When MgCdHgTe3 [P3m1] is calculated with PET-OMAD-S (machine-learned potential), the lowest zone-center optical phonon frequency (negative if imaginary) is 15.67 cm⁻¹.
We ran rVV10 on PW [P-6m2] (uniaxial strain ε = -2% along [11-20]) and found that its density of states within about 0.2 eV of the Fermi energy is 0.402 states/eV per atom, its Fermi-surface average of vF is 6.517 10⁵ m/s, its strain energy is 5.297 meV per atom and its axial stress under uniaxial loading (tensile positive) is -5.717 GPa.
When a 2D form of HfS3SeSn is calculated with r²SCAN, the me* is 0.32 m0.
When Bi3SbSeTe5 [Pm] (-1.6% uniaxial strain along [100]) is calculated with GFN1-xTB (tight binding), the average volume per atom is 29.2 Å³/atom.
When MoPt4RuSi6 [Pm] (applied [010]–[001] shear of +3.38%) is calculated with GGA-PBEsol, the density of states within about 0.4 eV of the Fermi energy is 0.289 states/eV per atom, the strain energy is 6.496 meV per atom and the stress in shear is 4.257 GPa.
We ran MACE-MPA-0 (machine-learned potential) on In6Sn [C2/m] (remark: doubtful: it relaxed to a cell whose proportions differ from the given one's by over 8%) and found that its G_Hill is 3.65 GPa, its Hill-averaged Young's modulus is 10.53 GPa, its Poisson's ratio (Voigt–Reuss–Hill average) is 0.444, its speed of sound (longitudinal, polycrystalline) is 2.270 km/s, its transverse wave speed cT in a polycrystalline solid is 0.721 km/s and its elastic Debye temperature θD is 81.18 K.
When rocksalt CuO is calculated with PET-OMat-S (machine-learned potential), the G_Hill is 10.12 GPa, the Hill-averaged Young's modulus is 29.76 GPa, the C11 is 174.3 GPa, the C12 is 166.0 GPa, the C44 is 17.99 GPa and the Poisson's ratio (Voigt–Reuss–Hill average) is 0.471. Experimentally, CuO (C2/c) has a shear modulus of 47 GPa (polycrystal, measured elastic data extrapolated to full density), a Young's modulus of 125 GPa (polycrystal, measured elastic data extrapolated to full density) and a Poisson's ratio of 0.31 (polycrystal, measured elastic data extrapolated to full density).
We ran mBJ on ordered Sn0.125Si0.375Ge0.5 [Amm2] and found that its calculated band gap is 0.50 eV.
We ran PET-MAD-S 1.6 (machine-learned potential) on RbBr2Cl [P4/mmm] and found that its formation energy is -1.21 eV/atom.
When ordered Ta1.5Nb0.5O5 [Pm] (10 GPa) is calculated with GGA-PBEsol, the directionally averaged hole effective mass (harmonic mean) is 1.911 m0.
We ran rev-vdW-DF2 on Pd2Se3S [P21] (+0.75% biaxial strain in the (001) plane) and found that its largest Se–ligand distance in the first coordination shell is 2.516 Å and its strain component in the direction normal to (001) is -1.710 %.
When AsGePt [F-43m] is calculated with GGA-PBE, the bulk elastic modulus is 120 GPa.
We ran MS2 on L12 Pt3Sn [Pm-3m] (at 5 GPa) and found that its density of states within about 0.2 eV of the Fermi energy is 0.301 states/eV per atom and its Fermi-surface average of vF is 3.252 10⁵ m/s.
When Al4Ba [I4/mmm] (4 GPa) is calculated with GGA-PBEsol, the average volume per atom is 21.6 Å³/atom.
We ran PET-MAD-S 1.6 (machine-learned potential) on ordered Si0.5Ge2.5P4 [Pm] and found that its formation energy is 0.20 eV/atom.
We ran SevenNet-0 (machine-learned potential) on Eu2OSe [R-3m] and found that its formation energy is -2.28 eV/atom.